Calculated properties

Formula; Space group; Case; measured; Method; Remark; Result
alpha-quartz GeO2; P3221; -; band gap 6.6 eV (hexagonal, quartz type); PBE; -; computed bandgap 3.08 eV
ZnSnI4Br2; -; sheet; -; PBEsol; doubtful: the cell and its end members may not have kept one structure; ΔE_mix vs. isostructural 2D ZnSnBr₆ and 2D ZnSnI₆ 4.386 meV per atom
HfSnO₄; C2/m, no. 12; (100) surface plane, 10.5 Å thick layer; -; HSE06@PBE; -; CBM depth below vacuum 4.03 eV
AlIn₃Sb₂As₂; Cmm2, no. 35; -; -; rSCAN; doubtful: it includes the strain energy of another functional's geometry; E_f -0.32 eV/atom
CdZnSeTe; P3m1; -; -; Stillinger-Weber (force field); -; mean atomic volume 27.8 Å³ per atom
KLiTe; P4/nmm, no. 129; neutral Li-on-Te antisite defect, 24-atom supercell at +1.5% (001) epitaxial strain; -; HSE06; doubtful: the moment doesn't fit the electron count, so bands are partly filled on this k-mesh; "computed largest E_g near the Fermi energy 0.970 eV; computed energy of the lowest unoccupied state relative to the highest occupied state 0.000 eV; total spin moment per cell 0.750 μB; highest spin magnetic moment among all atomic sites 0.033 μB"
VCrCl6; -; sheet; -; RPBE; doubtful: the cell and its end members may not have kept one structure; ΔE_mix vs. isostructural 2D CrCl₃ and 2D VCl₃ 14.79 meV per atom
HfZrS₄; C2/m, no. 12; 2D sheet, 1L nanosheet; -; PBE+D3(BJ); -; E_vac − E_VBM 6.37 eV
GeSi₂C₂Sn; I4̄m2, no. 119; (100) surface plane, 5.2 Å thick layer; -; PBEsol; -; specific surface energy 1.48 J/m2
InGa₂AlSb₄; Cm, no. 8; -; -; r2SCAN; -; "speed of sound (shear waves, polycrystal) 2.417 km/s; Debye temperature (elastic) 255.6 K"
Ga₄TeSe₂S; P2/m, no. 10; -; -; HSE06@PBE; -; computed bandgap 1.43 eV
Hf2ZrTiO8; Cmmm; -; -; r2SCAN; -; "lattice constant a 6.749 Å; b lattice parameter 6.751 Å; c lattice constant 6.328 Å"
ZrTiO4; Pmn21; (100) surface, 3.9 Å film; -; rigid-ion Morse (force field); -; specific surface energy 0.83 J/m2
Hf₃ZrO₈; P4̄m2, no. 115; Bi-on-Hf substitution (site 1 of 2), 16.7% Bi substitution; -; PBEsol; -; "lattice constant a 3.593 Å; c lattice constant 10.40 Å; mean dopant–neighbour distance over the 4 closest atoms 2.214 Å; change in average atomic volume 3.003 %"
Ti2Ni2Cu2Al9; P3m1; -; -; LDA; -; density of states within about 0.4 eV of the Fermi energy 0.468 states/eV per atom
ReSTe; R3m; sheet, 3 layers; -; r2SCAN+rVV10+SOC; -; density of states within about 0.2 eV of the Fermi energy 0.792 states/eV per atom
Sc₃Y₂N₅; I4/mmm, no. 139; neutral N vacancy (next to 1 Sc and 5 Y), 50-atom supercell; -; PBE; -; "mean outward displacement of first-shell atoms from the defect site 0.076 Å; maximum atomic displacement in the host lattice 0.132 Å"
TiVO₄; Cmmm, no. 65; (100) surface plane, 6.5 Å thick layer; -; PBE; -; specific surface energy 0.15 J/m2
ZrTiN₂; P6̄m2, no. 187; -; -; TPSS; -; density of states within about 0.4 eV of the Fermi energy 0.310 states/eV per atom
zirconium(IV) silicate; I4̄m2, no. 119; (100) surface plane, 7.4 Å thick layer; -; rigid-ion Morse (force field); -; specific surface energy 1.66 J/m2
Ga3PAs2; Imm2; neutral P-on-Ga antisite (next to 3 As and 1 P), 30-atom cell, from the pure elements; -; PET-OMat-S (machine-learned potential); -; E_f 2.38 eV
NbWC₂; P4/mmm, no. 123; -; -; PBEsol; -; "mass density 11.78 g/cm^3; average nearest-neighbor distance 2.192 Å; avg. distance from Nb to its 6 NNs 2.196 Å; avg. distance from W to its 6 NNs 2.196 Å"
Al₅P₂As₃; R3m, no. 160; (112̄0) surface plane, 4.0 Å thick layer; -; SevenNet-0 (machine-learned potential); -; specific surface energy 0.52 J/m2
Na₃BiO₄; I4̄2m, no. 121; -; Na3BiO4 (P2/c): volume 13.08 Å³/atom (diffraction); r2SCAN; -; mean atomic volume 16.8 Å³ per atom